Computed values

[HISS+SOC] BiInRb₂I₆ (space group R3, rhombohedral), external pressure of 1 GPa (remark: doubtful: this method may have relaxed the cell to another structure than the given one): calculated smallest direct gap = 0.974 eV
[HSE06] MgHfIrAl (space group F-43m): calculated smallest direct gap = 1.987 eV, harmonic mean of the directional hole effective masses = 0.569 m₀, G_Hill = 75.26 GPa, isotropic Young's modulus in the Voigt–Reuss–Hill (VRH) scheme = 195.4 GPa, elastic stiffness coefficient c11 = 211.8 GPa, elastic stiffness coefficient c12 = 136.0 GPa
[vdW-DF-cx] Y2In2Se5S (space group Cm): calculated smallest direct gap = 0.373 eV
[MS-B86bl] ZrHfO₄ (space group I4̄m2, tetragonal), external pressure of 2.5 GPa: calculated smallest direct gap = 4.626 eV
[PBEsol] InAuS₂ (space group R3̄m, rhombohedral), uniaxial strain ε = -1% along [0001]: calculated smallest direct gap = 1.088 eV
[LDA] CuRbSe (space group I4/mmm, tetragonal): calculated smallest direct gap = 1.118 eV
[vdW-DF2] SnAl₂Se (space group I4̄2d, tetragonal), +3% equibiaxial strain in (110) (remark: doubtful: the gap is so narrow that the bands may be crossed or inverted): calculated smallest direct gap = 0.120 eV
[HSE06] ScGa₃Zn₂O₈ (space group R3̄m, rhombohedral), lattice fixed to that of Zn₂Ga₃AlO₈: calculated smallest direct gap = 4.890 eV
[HSE06] Ba4O3 (space group P-43m), +3.6% biaxial strain in the (111) plane, other dimensions held: calculated smallest direct gap = 0.620 eV, strain energy Es = 19.30 meV per atom, average in-plane normal stress (+ tensile, − compressive) = 2.524 GPa
[PBEsol0] cristobalite-type GeO₂ (space group P4₁2₁2, tetragonal): calculated smallest direct gap = 6.133 eV; vs expt.: GeO2 (rutile, P42/mnm): band gap = 4.68 eV (10 K, optical absorption)
[optB86b-vdW] MoHg₃N₄ (space group Pmn2₁, orthorhombic): calculated smallest direct gap = 0.441 eV
[PBEsol] AlInN2 (space group Pmn21): calculated smallest direct gap = 1.049 eV; vs expt.: Al0.5In0.5N (alloy, wurtzite, P63mc): optical gap = 2.56 eV (film, sputtered on sapphire, degenerate n-type 10^20-10^21 cm-3, Burstein-Moss shifted)
[r²SCAN+D3(BJ)] Al₂MgS₄ (space group R3̄m, rhombohedral): calculated smallest direct gap = 2.844 eV; vs expt.: Al2MgS4 (Pnma): optical gap = 4.33 eV (at 13 K, by optical absorption, on a single crystal)
[r2SCAN] RbSiH₂ (space group C2, monoclinic), biaxially strained by +2% in the (100) plane, cell otherwise fixed: calculated smallest direct gap = 2.564 eV
[HSE06] CdBa₂TeO₆ (space group R3̄, rhombohedral), +3.6% equibiaxial strain in (0001): calculated smallest direct gap = 2.667 eV; vs expt.: unstrained CdBa2TeO6 (I4/m): band gap = 3.3 eV (powder, diffuse reflectance)
[M06-2X] AlBNP (space group P3m1), at 5 GPa: calculated smallest direct gap = 4.684 eV
[HISS] PbSe (space group P4/nmm, tetragonal): calculated smallest direct gap = 1.188 eV; vs expt.: PbSe (rocksalt, Fm-3m): smallest direct gap = 0.29 eV (300 K)
[PBEsol] Ga2B2As3Sb (space group R3m) (remark: doubtful: the gap is so narrow that the bands may be crossed or inverted): calculated smallest direct gap = 0.055 eV
[vdW-DF-cx] Al₂NaLiS₄ (space group I4̄, tetragonal), lattice fixed to that of LiAgAl₂S₄: calculated smallest direct gap = 3.732 eV
[HSE06] Li₂GeMoN₄ (space group I4̄, tetragonal), -1% equibiaxial strain in (001): calculated smallest direct gap = 2.924 eV, strain energy Es = 0.824 meV per atom, average in-plane normal stress (+ tensile, − compressive) = -1.127 GPa
[M06-SX] W₂Se₃Te (space group P3m1, trigonal), -3% equibiaxial strain in (0001): calculated smallest direct gap = 2.049 eV
[r²SCAN+rVV10] CaPb2I6 (space group C2/m): calculated smallest direct gap = 3.040 eV
[r2SCAN] MgHg4STe4 (space group I-4m2), at 1.5 GPa: calculated smallest direct gap = 0.196 eV
[PBE0] Cd2BaP2 (space group I4/mmm): calculated smallest direct gap = 1.571 eV; vs expt.: Cd2BaP2 (P-3m1): band gap = 1.46 eV (powder, photoluminescence)